δ-molybdenum mononitride (P6_3mc) was studied in r²SCAN+rVV10, where its DOS within ~0.4 eV of E_F equals 0.363 states/eV per atom. Within PBE, ordered Al0.5In0.5P0.5As0.5 (Cm) is found to have an alloy formation enthalpy from the Cm parent compounds Al2PAs and In2PAs of 4.656 meV per atom. The (110) facet of SrPdCdGa2 (P4/nmm) (6.6 Å film) was studied in PBEsol, where its work function equals 3.62 eV. Within LDA+SOC, a sheet of TaWTeS3 (remark: doubtful) is found to have a work function of 5.32 eV. Within MACE-MPA-0 (machine-learned potential), In4N3BrCl2 (Cm) (remark: doubtful: it relaxed to a cell whose proportions differ from the given one's by over 8%) is found to have a heat of formation of -0.17 eV per atom. ordered ThAs0.75P0.25 (Im-3m) was studied in r²SCAN, where its heat of formation equals -1.26 eV per atom. The (001) surface of Co2Si (Pnma) (7.0 Å film) was studied in PBEsol, where its DOS within ~0.2 eV of E_F equals 1.075 states/eV per atom, its near-E_F spin polarization equals -38.35 % and its highest spin magnetic moment among all atomic sites equals 1.101 Bohr magnetons. The (010) surface of Bi3SbSeTe5 (Cm) (8.6 Å film) was studied in LAK, where its ionisation energy equals 4.64 eV. Within PBE+D3(BJ), a neutral Se vacancy (site 3 of 3) in InGa3Se3S (P3m1) (32-atom cell) is found to have a calculated maximum gap around the Fermi energy of 0.299 eV and a calculated energy gap between occupied and unoccupied states of 0.299 eV. Within PBEsol, the (110) facet of PdNiGaAl (P4mm) (6.2 Å film) is found to have a work function of 4.82 eV. The (11-20) facet of ordered AlP0.5As0.5 (R3m) (7.9 Å film) was studied in WC, where its ionisation energy equals 5.68 eV. Within PBE, a Cu substitutional on Ni in EuNi2As2 (I4/mmm) (25% Cu) is found to have an a-axis length of 4.111 Å, a unit-cell parameter c of 10.30 Å, an avg. dopant–NN distance (4 neighbors) of 2.433 Å and a ΔV_atom/V_atom of 1.683 %. Within rVV10, a neutral vacancy on the Te sublattice (next to 3 Nb) in NbMoTe4 (P-6m2) (24-atom cell, from the pure elements) is found to have a ΔE_f of 1.79 eV. Within PET-OMat-S (machine-learned potential), Cu6Zn (C2/m) is found to have a lowest Γ-point phonon frequency excluding acoustic modes (imaginary reported as negative) of 94.39 cm^-1. Within HSEsol, a sheet of HfTiAs2Br2 (Pm) (1 layer) (remark: doubtful) is found to have an electron affinity of 3.57 eV. The (101) facet of Ca3Cu2O4Cl2 (I4/mmm) (11.5 Å film) was studied in PBE, where its work function equals 5.12 eV. The (110) facet of Pt2Mo-type MoNi2 (8.4 Å film) was studied in PBEsol, where its DOS within ~0.2 eV of E_F equals 0.775 states/eV per atom. RhAuPb4 (I422) was studied in PBE, where its DOS within ~0.2 eV of E_F equals 0.508 states/eV per atom. Within LDA, a sheet of Si5C3 is found to have an electron affinity of 3.66 eV. A sheet of BiSbSe2Te (R-3m) (1 layer) was studied in HSE06@PBE, where its calculated E_g equals 1.38 eV. Measurements on bulk BiSbSe2Te (tetradymite solid solution, R-3m) find a band gap of 0.3 eV (77 K, scanning tunneling spectroscopy). Within PBEsol, the (11-20) facet of wurtzite indium monoantimonide (P6_3mc) (9.4 Å film) is found to have a surface formation energy of 0.41 J m-2. Within PBE, the (100) facet of PbSiGe2 (Pmn2_1) (4.2 Å film) is found to have a mean NN distance of 2.605 Å, a z_max − z_min of the slab's atomic positions of 3.116 Å and a shortest interatomic distance of 2.487 Å. Within PBEsol, the (110) facet of MnZn (Pm-3m) (4.2 Å film) (remark: doubtful) is found to have a near-E_F spin polarization of -65.06 %. Within PBE, a sheet of Si7C is found to have an electron affinity of 4.64 eV. Within SevenNet-0 (machine-learned potential), the (110) facet of MnFe (P4/mmm) (6.9 Å film) is found to have a surface formation energy of 1.72 J m-2. A neutral vacancy on the As sublattice (next to 1 Al and 3 Ga) in Ga2AlAs3 (Cm) (30-atom cell, from the pure elements) was studied in LDA (remark: doubtful: it includes the strain energy of another functional's geometry), where its ΔE_f equals 3.62 eV. The (010) surface of TiVCo2Si2 (P21/m) (5.4 Å film) was studied in LDA, where its mean NN distance equals 2.278 Å, its z_max − z_min of the slab's atomic positions equals 3.895 Å and its shortest interatomic distance equals 2.151 Å. Within PBE0@PBE, a Te substitutional on S (next to 1 Pt and 2 Sn) in SnPtS4 (P2/m) (1 in 16) is found to have a calculated maximum gap around the Fermi energy of 1.651 eV and a calculated energy gap between occupied and unoccupied states of 1.651 eV. SnSiGeC3 (Cm) was studied in SevenNet-0 (machine-learned potential), where its volume equals 13.1 Å³/atom. The (11-20) facet of CaFCl (P6_3/mmc) (5.9 Å film) was studied in PBE, where its ionisation energy equals 6.70 eV. A neutral vacancy on the O sublattice (site 4 of 4) in Ba3HfSn2O9 (P4/mmm) (30-atom cell) was studied in r²SCAN, where its calculated maximum gap around the Fermi energy equals 0.414 eV and its calculated energy gap between occupied and unoccupied states equals 0.089 eV. ordered Si0.75Ge2.25N4 (P1) was studied in PBE (remark: doubtful: it includes the strain energy of another functional's geometry), where its alloy formation enthalpy from the P31c parent compounds Ge3N4 and Si3N4 equals 1.426 meV per atom.